Computed values

Calculations on Cr3VSeS5 (P1) with PBEsol+DMFT (remark: not the ground state) yield a computed energy gap of 0.4 eV.
Calculations on rutile SnO2 (P4_2/mnm) (+3% biaxial strain in the (100) plane, other dimensions held) with r2SCAN meta-GGA yield a lowest zone-center optical phonon frequency (negative if imaginary) of 145.9 cm⁻¹.
With r2SCAN+SOC, we obtain for AuRh (I4_1/amd) (on the lattice of RhPt) a net spin moment of 0.5 μ_B/atom.
With GGA-PBEsol, we obtain for In2Ge2S7 (Fd-3m) a formation energy from the elements of -0.2 eV atom⁻¹.
Calculations on alpha-MgSO4 with r2SCAN meta-GGA yield a G_Hill of 58.12 GPa, a modulus of elasticity (Hill average) of 140.3 GPa, a Poisson's ratio (Voigt–Reuss–Hill average) of 0.207, a polycrystalline longitudinal sound velocity of 7.177 km s⁻¹ and a S-wave velocity of the polycrystalline material of 4.362 km s⁻¹.
When MgSiP2 (I-42d) is measured, the band gap is 2.03 eV (chalcopyrite, 298 K, pseudodirect, E perpendicular to c, photoconductivity). Calculations on chalcopyrite MgSiP2 with WC yield a computed direct band gap of 1.268 eV.
With SevenNet-l3i5 (machine-learned potential), we obtain for Cu2InAuSn2 (P-4m2) a lowest zone-center optical phonon frequency (negative if imaginary) of 17.38 cm⁻¹.
Experiment gives RuS2 (Pa-3) a volume of 14.72 Å³/atom (diffraction). Calculations on RuS2 (P4_2/mnm) with MACE-MPA-0 (machine-learned potential) yield an average volume per atom of 17 Å³/atom.
Calculations on AlAgC4N4 (P-43m) with vdW-DF3-opt2 yield a formation energy from the elements of 0.3 eV atom⁻¹.
Calculations on BiSr2LiO (P4/mmm) with PBEsol+D3(BJ) yield a formation energy from the elements of -1.8 eV atom⁻¹.
With B1WC, we obtain for CSi9 (I-4) a computed energy gap of 1.5 eV.
With GGA-PBEsol, we obtain for SiN3Cl (P2_1/m) a S-wave velocity of the polycrystalline material of 1.376 km s⁻¹ and a θD from elastic constants of 170.7 K.
With AM05, we obtain for GaPdCaSr (Amm2) a computed energy gap of 0.0 eV.
Calculations on BaNa2O2 (P-3m1) with DFT-LDA (remark: doubtful: it includes the strain energy of another functional's geometry) yield a formation energy from the elements of -2.0 eV atom⁻¹.
Calculations on Li4Ba3SrP4 (C2/m) with DFT-LDA yield a hole effective mass mh* harmonically averaged over directions of 0.219 m0, a G_Hill of 34.17 GPa, a modulus of elasticity (Hill average) of 82.63 GPa, a highest Γ-point phonon frequency of the simulation cell of 402.0 cm⁻¹, a ΔE_mix vs. P63/mmc LiBaP and P63/mmc LiSrP of 5.743 meV atom⁻¹ and a Poisson's ratio (Voigt–Reuss–Hill average) of 0.209.
With r2SCAN meta-GGA, we obtain for Ga2ZnPd2Y (P-3m1) an electrical resistivity at 300 K of 25 micro-ohm cm.